With LDA, we obtain for Mn2Ir4HgGe in R-3m a net moment of 1.0 μB per atom.
With PBEsol, we obtain for Fe2CoNi in P4mm (+1.5% uniaxial strain along [100], other dimensions held) a net moment of 1.8 μB per atom.
Calculations on monoclinic W-Co compound W7Co in C2/m (on the lattice of W7Mo) with PBEsol yield a net moment of 0.2 μB per atom.
Calculations on orthorhombic Fe-Co-Pt-Ni compound FeCoPtNi in Pmmm (-0.75% biaxial strain in the (001) plane) with rVV10 yield a net moment of 1.4 μB per atom. When unstrained Fe0.25Co0.25Ni0.25Pt0.25 (alloy, Fm-3m) is measured, the saturation moment per atom is 1.456 μB (50 K, isothermal magnetization curve).